{"compound": "RbCsTe", "space_group": "P42/mmc, #131", "method": "GGA-PBEsol", "hole effective mass (harmonic mean over directions) [m₀]": 1.739, "shear modulus (VRH average) [GPa]": 4.68, "Young's modulus (Voigt–Reuss–Hill average) [GPa]": 12.42, "relative energy vs. the P4/nmm polymorph [meV atom⁻¹]": 7.38, "VRH Poisson's ratio": 0.327}
{"compound": "MgO", "space_group": "Fm-3m", "method": "GW (G₀W₀@LDA)", "computed energy gap [eV]": 7.51, "experiment": "band gap 8.0 eV (rock-salt, approximate value)"}
{"compound": "Al5RhRu4", "space_group": "P4/mmm, #123", "method": "PET-OMat-S (machine-learned potential)", "B0 [GPa]": 194}
{"compound": "MgZn2P2", "space_group": "P-3m1", "method": "SevenNet-l3i5 (machine-learned potential)", "elastic tensor component C44 [GPa]": 9.21, "VRH Poisson's ratio": 0.384, "longitudinal sound speed in the polycrystalline material [km/s]": 4.830, "polycrystalline transverse sound velocity [km/s]": 2.095, "Debye temperature from elastic constants [K]": 270.7}
{"compound": "Ni3W", "space_group": "I4/mmm, #139", "method": "r2SCAN+rVV10", "average DOS within approximately ±0.2 eV of the Fermi level [states/eV per atom]": 0.638, "mean carrier speed at the Fermi energy [10⁵ m/s]": 3.289}
{"compound": "SnZnCo2", "space_group": "Fm-3m, #225", "method": "HSE", "remark": "doubtful", "heat of formation [eV per atom]": 0.04}
{"compound": "TlHGeF6", "space_group": "P1, #1", "method": "SevenNet-0 (machine-learned potential)", "heat of formation [eV per atom]": -2.12}
{"compound": "AlGa2Rh3", "space_group": "P4/mmm, #123", "system": "on the lattice of Co3Ga2Al", "method": "PET-OMat-S (machine-learned potential)", "frequency of the lowest Γ-point optical mode (negative values denote imaginary frequencies) [cm^-1]": 132.2}
{"compound": "Ca2AgZn", "space_group": "P4/mmm", "method": "PET-OMat-S (machine-learned potential)", "atomic volume [Å³/atom]": 25.5}
{"compound": "Sr3PbS4", "space_group": "Pmmm", "method": "r²SCAN", "heat of formation [eV per atom]": -2.04}
{"compound": "layered lithium niobite", "system": "+1% uniaxial strain along [11-20]", "method": "GGA-PBEsol", "strain energy Es [meV atom⁻¹]": 1.064, "uniaxial stress σ (positive in tension) [GPa]": 3.988}
{"compound": "Cu2V4CN", "space_group": "P-3m1, #164", "method": "GGA-PBEsol", "average DOS within approximately ±0.2 eV of the Fermi level [states/eV per atom]": 0.757, "shear modulus (VRH average) [GPa]": 80.26, "Young's modulus (Voigt–Reuss–Hill average) [GPa]": 212.1, "elastic tensor component C11 [GPa]": 335.9, "elastic tensor component C12 [GPa]": 140.5, "elastic tensor component C13 [GPa]": 130.8}
{"compound": "NiSnF6", "space_group": "R-3", "system": "-2% uniaxial strain along [0001]", "method": "GGA-PBEsol", "atomic volume [Å³/atom]": 13.1, "experiment": "unstrained NiSnF6 (R-3): volume 13.18 Å³/atom (diffraction)"}
{"compound": "In6Ni2CuPd3", "space_group": "R-3, #148", "method": "HSE", "remark": "without LO-TO splitting", "highest optical phonon frequency at Γ [cm^-1]": 210}
{"compound": "Nb2CSb MAX phase", "method": "GGA-PBEsol", "average DOS within approximately ±0.2 eV of the Fermi level [states/eV per atom]": 0.559, "shear modulus (VRH average) [GPa]": 81.21, "Young's modulus (Voigt–Reuss–Hill average) [GPa]": 213.2, "elastic tensor component C11 [GPa]": 267.3, "elastic tensor component C12 [GPa]": 132.2, "elastic tensor component C13 [GPa]": 157.1}
{"compound": "TiV2Cr", "space_group": "P4/mmm", "method": "rSCAN", "average DOS within approximately ±0.2 eV of the Fermi level [states/eV per atom]": 1.494, "mean carrier speed at the Fermi energy [10⁵ m/s]": 2.919}